V4O7 in R3m by PBE => volume 12.6 Å³ per atom [expt.: V4O7 (P-1): volume = 10.04 Å³/atom (diffraction)]
CLa3N in C2/m by HSE06 => energy of formation -0.59 eV per atom